DFT results

Lu3MgO (space group Pmmm)
functional: DFT (PBEsol)
remark: without LO-TO splitting
highest-frequency Γ mode without LO–TO splitting: 371 cm⁻¹

Sn5S2Te3 (space group C2/m), on the lattice of Ge5S2Te3
functional: DFT-LDA
remark: without LO-TO splitting
highest-frequency Γ mode without LO–TO splitting: 253 cm⁻¹

Au3Cu (space group Pm-3m), +1.2% shear strain between [110] and [001]
functional: DFT (PBEsol)
remark: without LO-TO splitting
highest-frequency Γ mode without LO–TO splitting: 169 cm⁻¹

stannite CdCu2GeSe4, -3.6% biaxial strain in the (001) plane, other dimensions held
functional: r2SCAN meta-GGA
remark: without LO-TO splitting
highest-frequency Γ mode without LO–TO splitting: 294 cm⁻¹
experiment: unstrained CdCu2GeSe4 (Pmn21): highest zone-centre phonon 277 cm⁻¹ (powder, 295 K, micro-Raman)

Sc2GaN3 (space group I4/mmm), at 6 GPa
functional: r2SCAN meta-GGA
remark: without LO-TO splitting
highest-frequency Γ mode without LO–TO splitting: 694 cm⁻¹

GeIn2MgN4 (space group I-42m)
functional: PET-OMAD-S (machine-learned potential)
remark: without LO-TO splitting
highest-frequency Γ mode without LO–TO splitting: 666 cm⁻¹

Ga2TeSe (space group P-6m2), +2.4% uniaxial strain along [11-20]
functional: vdW-DF2
remark: without LO-TO splitting
highest-frequency Γ mode without LO–TO splitting: 253 cm⁻¹

CSi5 (space group P3m1)
functional: DFT (PBEsol)
remark: without LO-TO splitting
highest-frequency Γ mode without LO–TO splitting: 719 cm⁻¹

GeTi (space group Cmcm), on the lattice of ZrGe
functional: DFT (PBEsol)
remark: without LO-TO splitting
highest-frequency Γ mode without LO–TO splitting: 242 cm⁻¹

Rb2LiTlCl6 (space group Fm-3m)
functional: r2SCAN meta-GGA
remark: without LO-TO splitting
highest-frequency Γ mode without LO–TO splitting: 281 cm⁻¹

rutile O2Sn (space group P4_2/mnm), -1.5% uniaxial strain along [110]
functional: DFT (PBEsol)
remark: without LO-TO splitting
highest-frequency Γ mode without LO–TO splitting: 750 cm⁻¹
experiment: unstrained O2Sn (rutile, P42/mnm): highest zone-centre phonon 776 cm⁻¹ (single crystal, B2g, Raman)

Ag2PbTe4Zn (space group I-42m), at 3 GPa
functional: DFT (PBEsol)
remark: without LO-TO splitting
highest-frequency Γ mode without LO–TO splitting: 206 cm⁻¹